DFT results

Au2CaP4 (I4/mmm)
functional: r2SCAN meta-GGA
volume per atom: 20.9 Å3/atom

TiNbWAl (P4mm), at 2.5 GPa
functional: DFT-LDA
volume per atom: 15.5 Å3/atom

CuAgMo3Ti3 (R3)
functional: DFT (PBEsol)
volume per atom: 15.1 Å3/atom

SrSF (C2/m)
functional: DFT-LDA
volume per atom: 18.2 Å3/atom

BaP2O6 (P-31m)
functional: SCAN+rVV10
volume per atom: 11.7 Å3/atom
experimental value: BaP2O6 (P212121): volume 13.95 Å³/atom (293 K, diffraction)

KTlI2 (R3m)
functional: DFT (PBEsol)
volume per atom: 42.3 Å3/atom

TiMoSiGe3 (C2)
functional: optB88-vdW
volume per atom: 15.9 Å3/atom

GaYH6 (R-3m), -1% (0001) biaxial strain
functional: rVV10
volume per atom: 8.6 Å3/atom

ordered Sc0.25Al0.75N (Pm)
functional: DFT (PBEsol)
volume per atom: 11.3 Å3/atom

Pd4S (P-421c)
functional: HSE06 hybrid DFT
volume per atom: 14.8 Å3/atom

LiNaSe (F-43m)
functional: B3PW91
volume per atom: 22.7 Å3/atom

Mo4NbSi (Amm2), uniaxial strain ε = +2% along [001]
functional: r²SCAN+SOC
volume per atom: 15.5 Å3/atom